DFT results

When blythite (Mn₅Si₃O₁₂) is calculated with vdW-DF3-opt2, the E_form is -2.15 eV per atom.

When orthoferrite SmFeO3 [Pnma] is calculated with BLYP, the E_form is -2.48 eV per atom. In the lab, it shows a formation enthalpy of -2.809 eV/atom (298.15 K, solid-state electrochemical cells and DSC).

When rocksalt lanthanum monotelluride is calculated with r2SCAN meta-GGA, the E_form is -1.84 eV per atom. Experiment gives it a formation enthalpy of -279.2 kJ/mol (298 K, Knudsen effusion mass spectrometry).

We ran r2SCAN, corrected for spin-orbit coupling on η-AuSn₄ [Ccce] and found that its E_form is 0.02 eV per atom. Measurements on AuSn4 (η, Aea2) find a formation enthalpy of -38.7 kJ/mol (273 K).